Computed values

DFT-r2SCAN predicts that orthorhombic Ba$_2$Cu$_3$Au (space group Fmmm) has a field gradient Vzz (Au) of 24.6 ×10²¹ V/m², a field gradient's asymmetry (Au) of 0.05, a quadrupole coupling size (Au) of 325 MHz and a highest NQR line (Au) of 163 MHz.

DFT-r2SCAN predicts that tetragonal V$_5$As$_4$ (space group I4/m) has a mean field temperature of 80 K, a Curie Weiss temperature of -5.8 K and a magnon bandwidth of 185 meV.

r²SCAN with HSE06 band edges predicts that the InGaP$_2$(001)/Nb interface (remark: this method failed a lab check: a barrier's change between two contacts on one III–V crystal; this method failed a lab check: a barrier's change between two nitrides or other such compounds on Si or Ge) has an electron barrier of 0.85 eV and a hole barrier of 0.88 eV.

r²SCAN+SOC predicts that conduction electrons in triclinic ordered Zr$_{0.5}$Ti$_{0.5}$O$_2$ (space group P1) (remark: The electrons are so heavy that they may hop rather than move in bands, which the calculation assumes) has a Seebeck coefficient at 900 K (doping 1e+18 per cm³) of -810 μV/K and a Seebeck coefficient at 900 K (doping 1e+20 per cm³) of -413 μV/K.

r²SCAN+rVV10 shifted to the HSE06 gap predicts that monoclinic CuUCl$_6$ (space group C2/m) has a direct absorption at 589 nm of 9.5 per μm.

HSE06+SOC predicts that orthorhombic ordered BaTe$_{0.5}$Se$_{0.5}$ (space group Pmmn) has a undoped Seebeck coefficient (a, 900 K) of -599 μV/K, a undoped Seebeck coefficient (b, 900 K) of -263 μV/K and a undoped Seebeck coefficient (c, 900 K) of -792 μV/K.

r²SCAN+SOC gives conduction electrons in hexagonal Al$_5$C$_3$N (space group P6$_3$mc) (remark: The undoped crystal's own electrons and holes change the coefficient by 10 μV/K or more up to 10¹⁸ per cm³ at 900 K, and the second set's often at heavier doping and lower temperature too. Those values hang on the gap, and on giving electrons and holes the same relaxation time. r2SCAN usually makes a gap too narrow. HSE06 gives these bands a gap of 1.62 eV) a highest power factor over relaxation time (300 K) of 10 ×10¹⁰ W/(m K² s), a highest power factor over relaxation time (600 K) of 29 ×10¹⁰ W/(m K² s) and a highest power factor over relaxation time (900 K) of 46 ×10¹⁰ W/(m K² s).

DFT-r2SCAN predicts that monoclinic Cs2Ni2US4 (space group C2/m, monoclinic) has a quadrupole coupling size (Ni) of 11.3 MHz and a highest NQR line (Ni) of 5.86 MHz.

DFT-r2SCAN predicts that the 197Au Mössbauer spectrum of Mg4Pd5Au (space group P4/mmm) has a quadrupole splitting (Au) of 0.18 mm/s, a field gradient Vzz (Au) of 1.66 ×10²¹ V/m² and a field gradient's asymmetry (Au) of 0.00.

DFT-r2SCAN gives trigonal SrAu$_2$ZnGa$_2$ (space group P$\bar{3}$m1) a quadrupole coupling size (Au) of 132 MHz and a highest NQR line (Au) of 66.2 MHz.

r²SCAN+rVV10 gives I41md NbAs(001) on P-421m BaSe3(001) (remark: this method failed a lab check: work of separation) a work of separation of 1.15 J/m².

r²SCAN+U gives monoclinic Ba$_2$AmMoO$_6$ (space group C2/m) a field gradient's asymmetry (Mo) of 0.53.

DFT-r2SCAN gives monoclinic BaCO$_3$ (at 300 K) a lattice thermal conductivity (a) of 2.5 W/(m K), a lattice thermal conductivity (b) of 2.6 W/(m K) and a lattice thermal conductivity (c) of 2.3 W/(m K). In the lab, BaCO3 (Pnma) shows a thermal conductivity of 2.3 W/(m K) (polycrystal, 99% dense, 308 K, steady state).

r²SCAN+SOC predicts that tetragonal Zr$_2$FeAu (space group P4/mmm) has an orbital moments (spins along c, Zr) of -0.010 μB and an orbital moments (spins along a, Zr) of -0.021 μB.

r²SCAN+U+rVV10 predicts that monoclinic CuNpBr$_6$ (space group C2) has a mean Bader charge (Cu) of 0.76 e, a mean Bader charge (Np) of 2.12 e and a mean Bader charge (Br) of -0.48 e.

r²SCAN+SOC gives rhombohedral Fe$_3$AlC (space group R$\bar{3}$m) an orbital moments (spins along c, Fe) of 0.059 μB, an orbital moments (spins along c, Al) of -0.003 μB and an orbital moments (spins along a, Al) of 0.001 μB.

r²SCAN+SOC gives rhombohedral La$_2$YFe$_9$ (space group R$\bar{3}$m) an orbital moments (spins along c, Y) of -0.013 μB, an orbital moments (spins along a, La) of -0.016 μB and an orbital moments (spins along a, Y) of -0.006 μB.

r²SCAN with HSE06 band edges gives the $\mathrm{Ti_{i}}$ defect in orthorhombic BaTi$_2$O$_5$ (space group Pnma) (in the growth that favours it most) (remark: further charges may be stable) a formation energy with Fermi level in mid gap of -1.91 eV.

DFT-r2SCAN gives iridium-193 Mössbauer spectra of hexagonal LaIr$_3$Si$_2$ (space group P6/mmm) a quadrupole splitting (Ir) of 1.64 mm/s, a field gradient Vzz (Ir) of 10.0 ×10²¹ V/m² and a field gradient's asymmetry (Ir) of 0.62.

r²SCAN+U shifted to the HSE06 gap predicts that monoclinic SrAg$_2$FeF$_8$ (space group P2/m) has an efficiency of an ideal solar cell 0.5 μm thick by direct absorption of 24.4 %.

DFT-r2SCAN predicts that Y on Ge's site next to Y on Ge's site in alpha-quartz GeO2 (space group P3121) (remark: Y_Ge–Y_Ge(-2) is lower with its parts further apart; Y_Ge–Y_Ge(-2) may not be converged) has a transition level above valence band (0/-2) of 2.26 eV.

r²SCAN+SOC gives HfCo2Zn (space group P4/mmm) an orbital moments (spins along a, Co) of 0.057 μB.

r²SCAN+SOC predicts that YCoAs2 (space group P4/nmm) has a magnetic anisotropy constant of -0.19 MJ/m³ and a magnetic anisotropy energy of -0.085 meV per magnetic atom.

r²SCAN+rVV10 with HSE06 band edges predicts that the $\mathrm{F_{O}}$ defect in triclinic C$_9$H$_8$O$_4$S (space group P$\bar{1}$) (site 2i at 0.24 0.61 0.89, in equilibrium with the phases into which the crystal would decompose) has a formation energy with Fermi level at valence band top (charge +1) of 0.66 eV.